| compound | space group | experiment | method | θD from elastic constants [K] |
|---|---|---|---|---|
| Be4CdZn3Se8 | P3m1, trigonal | - | DFT-PBEsol | 313.4 |
| BaPb3Te4 | Cmmm, orthorhombic | - | DFT-PBEsol | 171.0 |
| Cu2InGaO4 | P2/m, monoclinic | - | DFT (LDA) | 406.8 |
| In2Ga3N5 | I-4m2, tetragonal | - | DFT-PBEsol | 487.5 |
| Cu4TiTe4 | I-42m, tetragonal | - | HISS | 235.6 |
| Sr2WO5 | C2/c, monoclinic | - | DFT-PBEsol | 395.3 |
| TiZn2Ga | P4/mmm, tetragonal | - | DFT-HSE06 | 441.7 |
| SrLiAuGeS2Se2 | P1, triclinic | - | SevenNet-l3i5 (machine-learned potential) | 168.9 |
| L12 TiAl3 | Pm-3m, cubic | TiAl3 (I4/mmm): Debye temperature 681 K (single crystal, 295 K, from elastic constants, ultrasonic velocities) | PET-OMAD-S (machine-learned potential) | 546.7 |
| CdSiF6 | R-3, rhombohedral | - | SG4 | 314.1 |
| SrMgAg2 | R-3m | - | DFT-PBEsol | 214.2 |
| CsBrCl2 | R-3m, rhombohedral | - | DFT (LDA) | 172.1 |